Calculated properties

[PBE0] ordered Cd0.5Zn0.5SiAs2 (space group I-4), (100)-plane biaxial strain: -1%: calculated band gap = 2.36 eV
[DD-r²SCANH] ordered AgAl0.5Ga0.5STe (space group P1): calculated band gap = 2.23 eV
[LDA] Sc2GeSe (space group R-3m), +2.25% shear strain between [0001] and [1-100]: calculated band gap = 0.00 eV
[PBEsol] Cs3RbCu2P2 (space group Pm) (remark: doubtful): static dielectric constant = 13.9
[LDA] Ta4CuAu2 (space group Cmmm), on the lattice of Ta4CuNi2: density of states within about 0.2 eV of the Fermi level = 0.641 states/eV per atom
[HSE06] cesium metaniobate (CsNbO3) (space group R3m): volume = 15.4 Å³ per atom [expt.: CsNbO3 (P21/c): volume 18.67 Å³/atom (diffraction)]
[LDA] ordered MgS0.6Se0.4 (space group Cm), (001)-plane biaxial strain: +2.4%: volume = 23.6 Å³ per atom
[PET-OMAD-S+D3(BJ) (machine-learned potential)] Ba2CaH6 (space group Fm-3m): volume = 15.6 Å³ per atom